DFT results

With r²SCAN, we obtain for PtLaMg6 [No. 38] (at 1.5 GPa) a calculated bandgap of 0.00 eV. With revPBE, we obtain for Zr2Pb3O7 [No. 139] (at 12 GPa) a calculated bandgap of 2.14 eV. With PBEsol, we obtain for Sc2YN3 [No. 12] (+1.5% equibiaxial strain in (001)) a calculated bandgap of 0.00 eV. Calculations on Sc3In2AlN6 [C2/m] (+3% biaxial strain in the (001) plane, other dimensions held) with LDA yield a calculated bandgap of 1.51 eV. Calculations on zincblende tin monocarbide with B3LYP yield a calculated bandgap of 1.75 eV. With PBEsol, we obtain for TaInN2O [No. 12] (at 3 GPa) a calculated bandgap of 0.63 eV. Calculations on alpha-CsPbI3 [Pm-3m] with AM05 yield a calculated bandgap of 1.37 eV. Calculations on scandium orthoniobate [No. 115] with HSE03 yield a calculated bandgap of 2.98 eV. In experiments on ScNbO4 (monoclinic wolframite-type, P2/c), the band gap is 4.8 eV (powder, UV-vis diffuse reflectance).